Computed values

With DFT (LDA), we obtain for Hf<sub>2</sub>ZrTiS<sub>8</sub> (No. 111) a lowest zone-center optical phonon frequency (negative if imaginary) of -33.91 cm⁻¹.
Calculations on CdHg2Te3 (P3m1) with PBE0 (remark: doubtful: the run may have ended in a false, metastable or unconverged electronic or spin state) yield a calculated smallest direct gap of 0.331 eV.
With MACE-MPA-0 (machine-learned potential), we obtain for Mg<sub>6</sub>SeTe<sub>5</sub> (No. 156) an isotropic shear modulus μ (Hill approximation) of 12.70 GPa, a Hill Young's modulus E<sub>H</sub> of 34.33 GPa, an elastic stiffness c11 of 59.26 GPa, an elastic stiffness c12 of 30.14 GPa, an elastic stiffness c13 of 26.09 GPa and an elastic stiffness c33 of 64.52 GPa.
Calculations on Sr<sub>2</sub>HfSnO<sub>6</sub> (No. 12) ((001) biaxial strain, ε = +2%) with HSE06@PBE yield a calculated smallest direct gap of 5.386 eV.
With DFT (PBEsol), we obtain for Nb<sub>2</sub>O<sub>5</sub> (No. 139) (remark: doubtful: it includes the strain energy of another functional's geometry) a ΔH<sub>f</sub> of -2.59 eV/atom. When Nb2O5 (high-temperature form, P2/m) is measured, the formation enthalpy is -454 kcal/mol (298 K).
Calculations on BN (No. 187) ((0001) biaxial strain, ε = +3%) with rev-vdW-DF2 yield a volume per atom of 9.4 Å^3/atom. Experimentally, unstrained BN (F-43m) has a volume of 5.91 Å³/atom (diffraction).
Calculations on PtNiGeSi (No. 6) ((010) biaxial strain, ε = +2%) with DFT (PBE) yield an a of 5.543 Å, a length of lattice vector b of 3.491 Å, a c lattice constant of 6.131 Å, a density ρ of 9.924 g/cm^3, a mean nearest-neighbor separation of 2.386 Å and a shortest bond length from Ni to its first coordination sphere of 2.295 Å.
Calculations on anatase (TiO<sub>2</sub>) ((100) biaxial strain, ε = +3%) with hybrid DFT (HSE06) yield a calculated band gap E<sub>g</sub> of 3.73 eV. When unstrained TiO2 (anatase, I41/amd) is measured, the band gap is 3.2 eV (bulk).
With HSEsol, we obtain for tetragonal PbTiO<sub>3</sub> (No. 99) (uniaxially strained by -1.2% along [100]) a calculated smallest direct gap of 3.714 eV.
With DFT (PBE), we obtain for omeiite (OsAs<sub>2</sub>) a calculated band gap E<sub>g</sub> of 0.68 eV. In experiments on OsAs2 (Pnnm), the optical gap is 0.9 eV (300 K, direct).
With PET-MAD-S 1.6 (machine-learned potential), we obtain for Na3Cl2I (P-3m1) a K<sub>0</sub> of 24 GPa.
With DFT (PBEsol), we obtain for Si<sub>4</sub>Ge<sub>3</sub>C (No. 215) a volume per atom of 18.4 Å^3/atom.